Simulation summary

Within DFT (LDA), L12 MnPt3 is found to have an atomic volume of 14.2 Å³ per atom. Measurements on it find a volume of 14.80 Å³/atom (diffraction).
Within PBE+D3(BJ), ReTiSe4 (No. 187) (at 1 gigapascals) is found to have a relative volume change of -2.009 %.
Within PBE+D3(BJ), ordered Mg0.25Zn0.75O (No. 8) (remark: doubtful: it includes the strain energy of another functional's geometry) is found to have a formation energy of -1.75 eV per atom.
Li4MoFe3P4 (Amm2) (-3% biaxial strain in the (100) plane) was studied in DFT-PBE, where its atomic volume equals 13.6 Å³ per atom.
Within HSE03, MgSiP2 (No. 33) is found to have a calculated min. direct gap of 2.490 eV. Experiment gives MgSiP2 (chalcopyrite, I-42d) a band gap of 2.34 eV (UV-vis-NIR transmittance).
Within DFT-PBE, Sn2NiAg5 (No. 6) (+1% (100) biaxial strain, out-of-plane dimension fixed) is found to have a calculated band gap of 0.00 eV.
A 2D slab of GaS was studied in HSEsol, where its electron affinity equals 3.41 eV.
Within MACE-MPA-0 (machine-learned potential), AlCuO2 (No. 156) is found to have an atomic volume of 11.7 Å³ per atom. Experimentally, AlCuO2 (R-3m) has a volume of 10.04 Å³/atom (diffraction).
Within DFT-r2SCAN, Sn2Co3Mn3 (No. 38) ((001) in-plane biaxial strain of -1%) (remark: doubtful) is found to have an elastic strain energy of 1.734 meV atom⁻¹ and an average in-plane stress (tensile positive) of -1.961 GPa.
HfTi2CN2 (P3m1) was studied in DFT-r2SCAN, where its crystal density equals 8.297 g/cc, its avg. NN distance rNN equals 2.166 angstrom, its length of lattice vector a equals 3.104 angstrom, its unit-cell edge length c equals 7.539 angstrom and its average of the 6 shortest interatomic distances from the Ti site equals 2.165 angstrom.
Na4I3Cl (Pm-3m) was studied in DFT-PBE, where its formation energy equals -1.47 eV per atom.
Within PBE+D4, CsAuAgCl3 (Ama2) is found to have a calculated min. direct gap of 1.775 eV.
Bi2GaAlO6 (P-6m2) was studied in DFT-PBE, where its calculated band gap equals 1.36 eV.
Within DFT-PBEsol, CuCs2F4 (No. 139) (at 2 gigapascals) is found to have an electronic density of states near the Fermi level (within about 0.2 eV) of 0.146 states/eV per atom, a spin polarization P close to the Fermi level of -95.91 % and a largest local spin magnetic moment μ_spin of 0.708 μB.
Within DFT-r2SCAN, BaSrNb2O6 (P4/mmm) (+2.25% shear strain between [110] and [001]) is found to have a calculated band gap of 0.00 eV.
ordered Mg0.5Zn0.5O (No. 65) ((001) in-plane biaxial strain of +0.8%) was studied in DFT-PBE, where its length of lattice vector a equals 7.931 angstrom, its b lattice parameter equals 7.953 angstrom, its unit-cell edge length c equals 3.276 angstrom, its crystal density equals 3.911 g/cc, its avg. NN distance rNN equals 1.973 angstrom and its minimum distance from O to its nearest neighbors equals 1.962 angstrom.
ordered Ge0.5Si2.5C (No. 25) ((001) in-plane biaxial strain of +1%) was studied in DFT-PBE, where its longest Si bond length in the first coordination shell equals 2.322 angstrom and its out-of-plane strain ε⊥ for the (001) orientation equals -0.834 %.
CoIr (No. 194) was studied in DFT-PBE (remark: not the ground state), where its atomic volume equals 12.9 Å³ per atom.
Au2Pt (P63/mmc) was studied in optB88-vdW (remark: doubtful: it includes the strain energy of another functional's geometry), where its formation energy equals 0.16 eV per atom.
GaFeMnAs (No. 4) ((010) in-plane biaxial strain of +0.75%) was studied in DFT-r2SCAN, where its electronic density of states near the Fermi level (within about 0.2 eV) equals 0.531 states/eV per atom, its spin polarization P close to the Fermi level equals -14.55 % and its largest local spin magnetic moment μ_spin equals 2.581 μB.
Within DFT (LDA), SnMn3C (No. 166) is found to have a magnetization M of 0.00 μ_B/atom. Experiment gives SnMn3C (perovskite, Pm-3m) a saturation moment per atom of 0.42 μB (ferromagnetic, per Mn atom).
Within PET-OMat-S (machine-learned potential), Cd3S2Se (No. 164) ((10-10) in-plane biaxial strain of +0.5%) is found to have an atomic volume of 21.9 Å³ per atom.
Ga6Co2Ta3 (No. 59) was studied in DFT-PBE, where its magnetization M equals 0.00 μ_B/atom.
Within vdW-DF-cx, PbHgTe2 (P3m1) (remark: doubtful) is found to have an electron band mass of 0.10 m_e.